- LiI (Fm-3m), at 2 GPa: GW (G0W0@PBE) computed band gap 6.0 eV [experiment: LiI (rock salt, Fm-3m) at ambient pressure: band gap = 6.1 eV (mostly low-temperature values)]
- zinc-blende gallium phosphide, under biaxial strain of -2.4% in the (001) plane: SCAN directional harmonic mean hole mass ⟨1/mh*⟩⁻¹ 0.224 m_e, ΔE vs. the undeformed cell 10.41 meV per atom, average in-plane stress (σxx + σyy)/2 (tensile > 0) -3.761 GPa [experiment: unstrained GaP (cubic, F-43m): hole mass = 0.6 m_e]
- hexagonal La2O3 (P-3m1), at 8 GPa: GGA-PBEsol B0 155 GPa [experiment: La2O3 (P-3m1): bulk modulus = 102 GPa (powder, high-pressure X-ray diffraction)]
- calcium magnesium phosphide CaMg2P2 (P-3m1): GGA-PBEsol static refractive index n(0) averaged over directions 2.858, linear birefringence (e-ray index minus o-ray index) 0.067